Compound, Symmetry, System, Theory, Volume [Å^3/atom], experimental value
Al₂FeMn, "P4/mmm, #123", -, PET-OMat-S (machine-learned potential), 12.3, -
FeMgLiF₆, "P3̄1c, #163", -, PBE+U, 11.0, -
yttrium tantalate, "P4̄m2, #115", -, PET-OMat-S (machine-learned potential), 11.7, YTaO4 (P2/c): volume 12.21 Å³/atom (diffraction)
TiZrHfN₃, "Imm2, #44", -2% equibiaxial strain in (001), PET-OMAD-S (machine-learned potential), 10.6, -